Formula, Symmetry, System, Theory, Remark, Result, lab value
Fe6ZrGe4, "R-3m, rhombohedral", "(0001) face, film thickness 13.1 Å", r²SCAN, not the ground state, mean nearest-neighbour distance 2.545 Å; slab thickness between the outermost nuclei 12.41 Å; minimum atomic pair distance r_min 2.485 Å, -
TiSi2, "P21/m, monoclinic", -, r²SCAN, -, ΘD (elastic) 719.6 K, "TiSi2 (Fddd): Debye temperature = 662 K (single crystal, calorimetric, T^3 term of the specific heat)"
scheelite-type HoVO4, -, "(001) face, film thickness 11.1 Å", HSE12s, -, maximum local spin moment 3.953 μ_B, -
TiW2, I4/mmm, "(001) surface, 4.7 Å film", HSE, doubtful, vacuum work function 3.6 eV, -